Calculated properties

Compound & Symmetry & Case & Method & Remark & Result & experimental value \\
\hline
rubidium fluorosulfite (RbSO2F) & No. 11 & ε_biax = +1% in the (001) plane & HSE06@PBE & - & calculated electronic band gap 5.74 eV & - \\
orthorhombic ordered Ge$_{0.125}$Si$_{0.875}$ & Amm2, No. 38 & under 4.5 GPa pressure & PET-OMAD-S (machine-learned potential) & - & lowest optical phonon frequency at Γ (imaginary shown as negative) 69.99 cm-1 & - \\
monoclinic ordered WS$_{0.75}$Se$_{1.25}$ & Cm, No. 8 & - & GFN1-xTB (tight binding) & - & reciprocal of the direction-averaged inverse hole effective mass 0.723 mₑ & - \\
Co3ZnSi5 & P3m1 & - & r²SCAN & - & calculated electronic band gap 0.00 eV & - \\
LiTa$_2$S$_4$ & - & 2D sheet & PBE+SOC & - & vacuum work function 5.73 eV & - \\
cubic Ba$_2$ZrSnO$_6$ & Fm$\bar{3}$m, No. 225 & - & HSE06@PBE & - & calculated electronic band gap 5.57 eV & BaZr0.5Sn0.5O3 (alloy, Pm-3m): band gap = 4.2 eV (UV-vis diffuse reflectance at room temperature) \\
trigonal YLuO$_3$ & P3m1, No. 156 & +3.6% equibiaxial strain in (0001) & HSE06 & - & calculated lowest direct bandgap 5.665 eV & - \\
Ag & Im-3m & - & GGA-PBE & - & volume 18.0 Å³/atom & Ag (Fm-3m): volume = 17.05 Å³/atom (293 K, diffraction) \\
tetragonal Ni$_4$AgCuSn$_2$ & P4/mmm, No. 123 & uniaxially strained by +1% along [100], zero transverse strain & GGA-PBEsol & - & mean density of states in a window of roughly ±0.2 eV centred on E$_F$ 0.572 states/eV per atom; E$_{strain}$ 0.979 meV/atom; σ (uniaxial, tension positive) 2.420 GPa & - \\
PdTeSe & P3m1 & +1.5% biaxial strain in the (0001) plane & PBE+D3(BJ) & doubtful & mean Fermi speed 5.759 10⁵ m/s & - \\
trigonal Co$_3$Pd$_5$Ni$_2$ & P3m1, No. 156 & - & GGA-PBE & - & volume 13.4 Å³/atom & - \\
cubic dimagnesium carbide (Mg$_2$C) & Fm$\bar{3}$m, No. 225 & - & GW (G0W0@PBE) & - & calculated lowest direct bandgap 2.183 eV & - \\
In2Ga2As3P & P3m1 & +3% biaxial strain in the (10-10) plane, other dimensions held & GGA-PBEsol & - & E$_{strain}$ 19.12 meV/atom; half-trace of the in-plane stress tensor (compression negative) 4.000 GPa & - \\
monoclinic In$_2$Au$_3$Sn$_2$ & C2/m, No. 12 & - & PET-OMat-S (machine-learned potential) & doubtful: it relaxed to a cell whose proportions differ from the given one's by over 8% & lowest optical phonon frequency at Γ (imaginary shown as negative) 28.06 cm-1 & - \\
Cd5S3Se2 & R3m & +0.75% uniaxial strain along [0001] & SCAN & - & calculated electronic band gap 1.03 eV & - \\
cubic ordered Al$_{0.75}$Ga$_{0.25}$Sb & P$\bar{4}$3m, No. 215 & +1% equibiaxial strain in (001) & HSE06@PBE & - & calculated lowest direct bandgap 1.185 eV & - \\